Computed values

Within DFT-PBEsol, Cd2Hg2Te3S in P1 (remark: doubtful: it relaxed to a cell whose proportions differ from the given one's by over 8%) is found to have a lowest Γ-point phonon frequency excluding acoustic modes (imaginary reported as negative) of 24.61 1/cm.
Y<sub>2</sub>Ni<sub>3</sub>InGe<sub>4</sub> in P-4m2 was studied in DFT (r2SCAN), where its mean atomic volume equals 17.1 Å³/atom.
Within PET-MAD-S 1.6 (machine-learned potential), AuCuSb in P213 is found to have a speed of sound (longitudinal, polycrystalline) of 3.373 km s⁻¹, a transverse sound velocity v<sub>t</sub> of the polycrystalline aggregate of 1.288 km s⁻¹ and a Debye temperature (elastic) of 161.9 K.
Within rMS-RPBEl, WSn<sub>4</sub>C<sub>5</sub> in P3m1 is found to have a mean atomic volume of 15.6 Å³/atom.
Ga5PAs4 in R-3m was studied in PET-OMAD-S (machine-learned potential), where its isotropic shear modulus μ (Hill approximation) equals 27.44 GPa, its polycrystalline Young's modulus (Hill) equals 73.77 GPa, its elastic modulus C<sub>11</sub> equals 115.6 GPa, its elastic modulus C<sub>12</sub> equals 53.23 GPa, its elastic modulus C<sub>13</sub> equals 68.89 GPa and its elastic modulus C<sub>33</sub> equals 95.93 GPa.
Within MACE-MPA-0 (machine-learned potential), Sr<sub>3</sub>Ir in P6<sub>3</sub>22 is found to have an enthalpy of formation of -0.16 eV atom⁻¹.
NbPSe in P4/nmm was studied in hybrid DFT (HSE06), where its near-Fermi-level density of states (DOS, window half-width ≈ 0.2 eV) equals 0.369 states/eV per atom.
MgC<sub>2</sub> in P4<sub>2</sub>/mnm ((100)-plane biaxial strain: +3%, cell clamped out of plane) was studied in HLE17 (remark: doubtful), where its directionally averaged hole effective mass (harmonic mean) equals 2.846 mₑ.
Within hybrid DFT (HSE06), K<sub>2</sub>TeO<sub>2</sub>F<sub>4</sub> in I4/m is found to have a mean atomic volume of 17.8 Å³/atom.
Within DFT (r2SCAN), YB<sub>6</sub> in Pm-3m ((110) biaxial strain, ε = -2%) is found to have a mean atomic volume of 9.5 Å³/atom.
Within EAM (force field), Pd<sub>2</sub>PtNi<sub>3</sub> in R-3m is found to have a lowest Γ-point phonon frequency excluding acoustic modes (imaginary reported as negative) of 68.99 1/cm.
Au2SiTe3 in Cm was studied in DFT-PBEsol, where its near-Fermi-level density of states (DOS, window half-width ≈ 0.4 eV) equals 0.397 states/eV per atom.
Ag7Pb in Fm-3m was studied in DFT (LDA), where its near-Fermi-level density of states (DOS, window half-width ≈ 0.2 eV) equals 0.278 states/eV per atom.
ordered ScCuGe<sub>0.5</sub>Si<sub>0.5</sub>Sb in P-4m2 was studied in r²SCAN-L, where its near-Fermi-level density of states (DOS, window half-width ≈ 0.2 eV) equals 0.476 states/eV per atom.
Ga<sub>4</sub>AlBN<sub>6</sub> in R3 was studied in DFT (r2SCAN), where its elastic modulus C<sub>13</sub> equals 105.7 GPa, its elastic modulus C<sub>33</sub> equals 426.6 GPa, its elastic modulus C<sub>44</sub> equals 117.4 GPa, its ν (Hill average) equals 0.247, its estimated Vickers hardness (empirical correlation) equals 19.88 GPa and its speed of sound (longitudinal, polycrystalline) equals 8.490 km s⁻¹.
Within DFT-PBEsol, Cs<sub>2</sub>SiF<sub>6</sub> in Fm-3m is found to have an enthalpy of formation of -3.21 eV atom⁻¹. Experiment gives it a formation enthalpy of -2801 kJ/mol (298 K).
CoCuO<sub>4</sub> in I4<sub>1</sub>md (at a pressure of 8 GPa) was studied in HSE03, where its maximum atom-resolved spin moment equals 0.811 μ_B.
LaScO<sub>3</sub> in P2/c was studied in DFT-PBEsol, where its mean atomic volume equals 13.3 Å³/atom. Experiment gives LaScO3 (Pnma) a volume of 13.31 Å³/atom (diffraction).
ordered In<sub>0.2</sub>Ga<sub>0.8</sub>Sb in Cm was studied in MACE-MPA-0 (machine-learned potential) (remark: without LO-TO splitting), where its highest-frequency Γ mode without LO–TO splitting equals 198 1/cm.
Within hybrid DFT (HSE06), Ni<sub>2</sub>In<sub>3</sub> in P-3m1 (+2.4% axial strain along [0001] at fixed cross-section) is found to have a computed E<sub>g</sub> of 0.00 eV.
LaY<sub>2</sub>Co<sub>4</sub>Pb<sub>2</sub> in C2/m was studied in DFT-PBEsol (remark: doubtful: the average over energy may be far from the value at the Fermi level itself, and can even change the other way), where its near-Fermi-level density of states (DOS, window half-width ≈ 0.2 eV) equals 0.925 states/eV per atom.
Within SevenNet-0 (machine-learned potential), Ta<sub>3</sub>Au<sub>5</sub> in P4/mmm is found to have an elastic modulus C<sub>44</sub> of 39.74 GPa and a ν (Hill average) of 0.446.
Within SevenNet-0 (machine-learned potential), CaCuAuSn<sub>2</sub> in P1 is found to have an isotropic shear modulus μ (Hill approximation) of 9.11 GPa, a polycrystalline Young's modulus (Hill) of 25.92 GPa, a maximum phonon frequency at Γ (simulation cell) of 194.4 1/cm, an energy per atom referenced to the P2/c atomic arrangement of 1.324 meV atom⁻¹, a ν (Hill average) of 0.422 and a speed of sound (longitudinal, polycrystalline) of 2.981 km s⁻¹.
AgNCO in R3m was studied in WC, where its computed smallest direct gap equals 1.757 eV.
Within DFT (r2SCAN), SnPt<sub>3</sub>Te<sub>8</sub> in P-3m1 is found to have a near-Fermi-level density of states (DOS, window half-width ≈ 0.4 eV) of 0.290 states/eV per atom.
Within DFT (r2SCAN), SnBiTe3 in P21/m is found to have an enthalpy of formation of -0.21 eV atom⁻¹.
Within DFT (r2SCAN), ordered In<sub>2.5</sub>Al<sub>0.5</sub>As<sub>0.5</sub>P<sub>3.5</sub> in R3m ((0001) biaxial strain, ε = -2%) is found to have a lattice strain Δd/d<sub>0</sub> of the (0001) planes of 1.167 %.
Within hybrid DFT (HSE06), Rb<sub>2</sub>InBiCl<sub>6</sub> in R3 is found to have an enthalpy of formation of -1.45 eV atom⁻¹.
TiNi<sub>4</sub> in R-3m was studied in DFT (r2SCAN), where its near-Fermi-level density of states (DOS, window half-width ≈ 0.2 eV) equals 1.211 states/eV per atom, its spin polarization near the Fermi level equals -50.43 %, its isotropic shear modulus μ (Hill approximation) equals 61.42 GPa, its polycrystalline Young's modulus (Hill) equals 165.3 GPa, its elastic modulus C<sub>11</sub> equals 277.1 GPa and its elastic modulus C<sub>12</sub> equals 115.1 GPa.
Co<sub>6</sub>TaSi<sub>4</sub> in P-6m2 was studied in DFT (LDA), where its near-Fermi-level density of states (DOS, window half-width ≈ 0.4 eV) equals 0.740 states/eV per atom.
NbAu in P4/mmm was studied in DFT (r2SCAN), where its near-Fermi-level density of states (DOS, window half-width ≈ 0.2 eV) equals 0.751 states/eV per atom, its mean Fermi speed equals 5.702 10⁵ m/s, its isotropic shear modulus μ (Hill approximation) equals 69.07 GPa, its polycrystalline Young's modulus (Hill) equals 185.0 GPa, its elastic modulus C<sub>11</sub> equals 264.7 GPa and its elastic modulus C<sub>12</sub> equals 128.8 GPa.
V<sub>2</sub>IrCo in R-3m was studied in MACE-MPA-0 (machine-learned potential) (remark: not the ground state), where its maximum phonon frequency at Γ (simulation cell) equals 230.5 1/cm.